Simulation summary

dinickel germanide (Ni2Ge) (#129), -1% isotropic strain within the (001) plane by PBEsol -> average volume per atom 11.8 Å3/atom
TiV3Te8 (#166), parallel (FM) spin order by rVV10 -> average volume per atom 27.5 Å3/atom
Ba2NiPtRu2Ge4 (#115), +2.25% isotropic strain within the (001) plane by r²SCAN -> average volume per atom 21.5 Å3/atom
Ni3Pt4Cu (#123), uniaxial strain ∥ [001]: +3% by PBEsol -> average volume per atom 13.1 Å3/atom
TiMnTe4 (P-3m1), +1.5% biaxial strain in the (0001) plane by rev-vdW-DF2 -> average volume per atom 26.1 Å3/atom
V2GaC (#166) by r²SCAN -> average volume per atom 11.9 Å3/atom
K3TeO3F3 (R3), -1.5% biaxial strain in the (0001) plane by PBEsol -> average volume per atom 17.0 Å3/atom
Sr2FeIr4Ge3 (#115), uniaxial strain ∥ [110]: +0.75% by PET-OMat-S (machine-learned potential) -> average volume per atom 19.0 Å3/atom
Cs3KRb2S6 (#44) by SevenNet-l3i5 (machine-learned potential) -> average volume per atom 41.1 Å3/atom
dicobalt nitride (Co2N) (#136) by r²SCAN -> average volume per atom 9.0 Å3/atom [observed: Co2N (Pnnm): volume 9.52 Å³/atom (diffraction)]
Ni3Ga (#225) by WC -> average volume per atom 11.1 Å3/atom
Al2SbBi (#166) by r²SCAN -> average volume per atom 24.8 Å3/atom
Sc2Mn2Ga2C (#12) by MACE-MPA-0 (machine-learned potential) -> average volume per atom 14.7 Å3/atom
NaNCO (#160), at 12 GPa by CHGNet 0.3.0 (machine-learned potential) -> average volume per atom 11.0 Å3/atom [observed: NaNCO (R3m) at ambient pressure: volume 13.93 Å³/atom (diffraction)]
thallium monotelluride (TlTe) (#140) by r²SCAN -> average volume per atom 34.3 Å3/atom [observed: TlTe (P42/nmc): volume 31.97 Å³/atom (diffraction)]
PdPt3Se8 (#148), +0.8% isotropic strain within the (0001) plane by PBEsol -> average volume per atom 19.4 Å3/atom